Compound  Space group  Case  measured  Method  Remark  Result
BaYb2NiO5  -  slab model of the (100) surface, about 7 Å thick  -  GGA-PBEsol  doubtful: the cells may be in different spin or electronic states, so their differences needn't come from the stated change  workfunction 3.5 eV
tetragonal CoPt4Ni(110) slab  P4/mmm  3.8 Å film  -  GGA-PBEsol  -  E_surf 2.5 J/m²
TiNi4P2  P42/mnm  As substituting for P, 1 in 8  -  r²SCAN  -  a-axis length 6.800 Å; c 3.531 Å; average bond length at the dopant site (6 nearest neighbors) 2.303 Å; relative variation of the volume per atom 1.252 %
PuRu3C  Pm-3m  Hf substituting for Pu, 25% Hf  -  GGA-PBEsol  -  average bond length at the dopant site (12 nearest neighbors) 2.860 Å
tetragonal Rb (elemental rubidium)  I4/mmm  (001)-oriented surface, 21.3 Å film  Rb (bcc, Im-3m): work function 2.09 eV  LDA+SOC  -  workfunction 2.3 eV
rhombohedral Ti3W4(0001) slab  R-3m  6.3 Å film  -  HSE06  -  workfunction 4.4 eV
orthorhombic GaAlS3(010) slab  Pnma  7.1 Å film  -  HSE06  -  E_surf 0.4 J/m²
orthorhombic BaMgY2O5(100) slab  Immm  7.5 Å film  -  HSE06  -  E_surf 1.2 J/m²
rhombohedral V4Mo3(0001) slab  R-3m  18.6 Å film  -  rMS-RPBEl  -  workfunction 3.7 eV
trigonal Cs2CoS2F  P-3m1  neutral cobalt interstitial (Co_i), 24-atom cell  -  r2SCAN+rVV10  -  calculated energy of the lowest unoccupied state relative to the highest occupied state 0.000 eV
orthorhombic Sc3Se2S  Immm  -  -  r2SCAN+SOC  -  formation enthalpy -1.9 eV atom⁻¹
triclinic Cu3Nb2O8(010) slab  P-1  4.8 Å film  -  GGA-PBEsol  not the ground state  electron affinity χ 7.4 eV
tetragonal CaGa2SiN4(100) slab  I-42m  4.9 Å film  -  LDA  -  calculated band-gap energy 0.2 eV
hexagonal Sc2HfB6  P6/mmm  neutral carbon in an interstitial position (C_i), 27-atom cell  -  r²SCAN  -  DOS near E_F (about ±0.4 eV) 0.200 states/eV per atom
Ruddlesden-Popper distrontium stannate  I4/mmm  -  -  r²SCAN  -  atomic volume 15 Å³/atom
orthorhombic LaIr2GeP  Cmme  lead at the germanium position (Pb_Ge), 1 in 6  -  N12  doubtful: it includes the strain energy of another functional's geometry  energy of substitution 2.2 eV
monoclinic Sb2SeTe2  P2/m  -  Sb2SeTe2 (alloy, R-3m): band gap 0.38 eV (4.2 K, infrared transmission)  HSE06+D3  -  calculated lowest direct band-gap energy E_dir 0.494 eV
orthorhombic W3Rh5  Amm2  neutral tungsten-site vacancy (V_W) (site 2 of 3), 32-atom cell, W-rich  -  MS0  doubtful: it includes the strain energy of another functional's geometry  formation energy 2.4 eV
tetragonal TiTaMoAl(110) slab  P4mm  6.9 Å film  -  r²SCAN  -  workfunction 4.7 eV
tetragonal Ga4Ge2SeS  I-4  -  -  mBEEF  doubtful: the cell isn't fully relaxed  direction-averaged hole mass m_h (harmonic mean) 0.214 m₀; E_mix (ref. Ga2GeS and Ga2GeSe, both I-42d) 1.800 meV atom⁻¹
tetragonal Na2CdSiSe4  I-4  bismuth at the silicon position (Bi_Si), 1 in 4  -  HSE06  -  calculated widest DOS gap near the Fermi level E_F 1.296 eV; calculated energy of the lowest unoccupied state relative to the highest occupied state 0.622 eV; net magnetic moment of the simulation cell (spin only) 1 Bohr magnetons; largest atomic spin magnetic moment 0.145 Bohr magnetons
Ba4As2ClI  P2/m  S substituting for Cl, 1 in 4  -  r²SCAN  -  calculated widest DOS gap near the Fermi level E_F 1.102 eV; calculated energy of the lowest unoccupied state relative to the highest occupied state 0.176 eV
PdGa4Al  I4/mcm  neutral Pd-on-Ga antisite, 24-atom cell, from the pure elements  -  HSE06  doubtful: it includes the strain energy of another functional's geometry  formation energy -0.9 eV
CuBS2  I-42d  Ge substituting for Cu, 1 in 8  -  SOGGA11  -  energy of substitution 3.3 eV